At the LDA level, Mn6AlGaC2 (space group Fm-3m) (spins ferromagnetic) shows a N(E) within ~0.2 eV of EF of 0.957 states/eV per atom, a spin polarization P close to the Fermi level of -32.40 % and a maximum spin magnetic moment on a single atom of 1.647 Bohr magnetons.
At the PBEsol level, cubic PbCs2GeI6 (space group Fm-3m) shows a lattice parameter a of 12.08 Å, a mass per unit volume of 4.924 g cm⁻³, a mean nearest-neighbor separation of 3.209 Å, a shortest I–X distance (X in the first shell) of 2.918 Å and a longest I–neighbour distance in the first coordination sphere of 3.122 Å.
According to SevenNet-0 (machine-learned potential), tetragonal Pd2LaGe2 (space group I4/mmm) (applied [100]–[001] shear of +6.75%) has an energy difference ΔE with respect to the unstrained lattice of 8.455 meV per atom and a shearing stress of 2.097 GPa.
At the PBEsol+D3 level, MgZn2Te3 (space group P3m1) (remark: doubtful: it includes the strain energy of another functional's geometry) shows an E_f of -0.5 eV/atom.
According to PBE, diamond cubic Si (space group Fd-3m) has a mean atomic volume of 21 Å³/atom. In experiments on it, the volume is 20.02 Å³/atom (298 K, diffraction).
At the RPBE level, tetragonal ScYN2 (space group P4/mmm) shows a calculated bandgap of 0.2 eV.
According to r2SCAN+SOC, trigonal AuIn2Sb3 (space group P-3m1) has a bulk modulus of 53 GPa.
According to PBE, rhombohedral HfRu2CaO6 (space group R32) (using the CaAl2HfO6 cell parameters) has a N(E) within ~0.2 eV of EF of 0.539 states/eV per atom, a spin polarization P close to the Fermi level of -27.71 % and a maximum spin magnetic moment on a single atom of 0.609 Bohr magnetons.